DFT results

Zr3TiS8, neutral S vacancy (V_S) (next to 3 Zr) in a sheet, 36 atoms/cell; HISS (remark: doubtful); ionization energy: 6.76 eV
Ta2NiAl3 (R-3m); r2SCAN; lattice constant a: 5.077 Å; lattice constant c: 11.78 Å; density: 9.502 g/cm³; mean distance to the nearest neighbour: 2.594 Å; mean distance from Ni to its 6 nearest neighbours: 2.450 Å
Hf4S3Se4Te (Pm), neutral S vacancy (V_S) (site 2 of 3), vs. pure elements, 24 atoms/cell; rVV10; formation energy: 4.35 eV
monoclinic Ba2TiO4, Lu substituting for Ba (Lu_Ba) (8-fold site), 1 out of 8; HSE06; substitution energy: 0.53 eV
TiPdNiGa (F-43m), (110) surface, 6.4 Å film; vdW-DF-cx; work function: 4.35 eV
Y2ScAg (P4/mmm); PBEsol; elastic Debye temperature: 235.2 K
Sc5Bi (Cmmm); HSE06 (remark: doubtful: it includes the strain energy of another functional's geometry); formation energy: -0.25 eV/atom
MgMnBi2S4Br2 (C2/m); PBEsol (remark: not the ground state); bulk modulus: 46 GPa
monoclinic InNbO4; PBEsol; lattice constant a: 4.851 Å; lattice constant b: 5.797 Å; lattice constant c: 5.145 Å; density: 6.238 g/cm³; mean distance to the nearest neighbour: 1.954 Å; β of the conventional cell: 91.01 °; vs experiment: a = 4.843, b = 5.771, c = 5.149 Å (powder X-ray diffraction at ambient conditions, on the paper's own axes)
AgCu8(10-11) surface (R-3), 7.6 Å thin film; r2SCAN+D4; density of states within about 0.2 eV of the Fermi level: 0.325 states/eV per atom
Pb3Zn2S2Te3(010) surface (Cm), 4.1 Å thin film; HSE06; theoretical smallest direct gap: 2.304 eV
Zr2WVC4 (R3m), (11-20) surface, 7.9 Å film; N12; theoretical band gap: 0.00 eV
BaSrPt4GeSb3 (I212121); r2SCAN (remark: doubtful: the cell and its end members may not have kept one structure); energy of mixing from Ba2Pt4GeSb3 and Sr2Pt4GeSb3 in the P-4m2 structure: 0.596 meV/atom
NaGaGeO4 (I-4), neutral Ge vacancy (V_Ge), vs. pure elements, 35 atoms/cell; PBEsol; formation energy: 11.87 eV
HfZr3Sn2N2 (P3m1), neutral N vacancy (V_N) (next to 3 Hf and 3 Zr), 32 atoms/cell; r2SCAN; mean outward shift of the defect site's first shell of neighbours: 0.005 Å; largest shift of a host atom: 0.031 Å
CaScB4 (P6/mmm), (11-20) surface, 7.9 Å film; HSE06; theoretical band gap: 0.00 eV
In2Ga2Al3Sb7 (P1), neutral Ga on the In site (Ga_In) (site 1 of 2), vs. pure elements, 28 atoms/cell; PBEsol; formation energy: -0.07 eV
Ti4CrGa3 (I4/mmm), Ta substituting for Ti, 1 in 16; r2SCAN; density of states within about 0.4 eV of the Fermi level: 0.639 states/eV per atom
α-Sr2VO4 (I4/mmm), Sb substituting for vanadium (Sb_V), 1 out of 5; r2SCAN; density of states within about 0.4 eV of the Fermi level: 0.150 states/eV per atom; spin polarisation near the Fermi level: 99.26 %; net spin moment of the cell: 5 μB; largest spin moment on one atom: 1.020 μB
U2Ir2Ga (P4/mbm); PBEsol; formation energy: -0.38 eV/atom
Y4Ni2SnGe4 (P-1), Ga substituting for Ge (Ga_Ge) (8-fold site), 1 out of 12; r2SCAN; density of states within about 0.4 eV of the Fermi level: 0.410 states/eV per atom
2H-MoTe2 (P63/mmc); PBEsol+DMFT; largest lasting moment of a d shell in the paramagnet: 0.000 μB; largest instantaneous moment of a d shell: 1.784 μB
La6RuPt2Pd (R3), neutral Pt vacancy (V_Pt) (next to 6 La and 1 Ru), vs. pure elements, 30 atoms/cell; PBEsol; formation energy: 2.21 eV
Ti2Cr2C3(10-11) surface (R-3m), 7.6 Å thin film; PBEsol; surface energy: 3.22 J/m2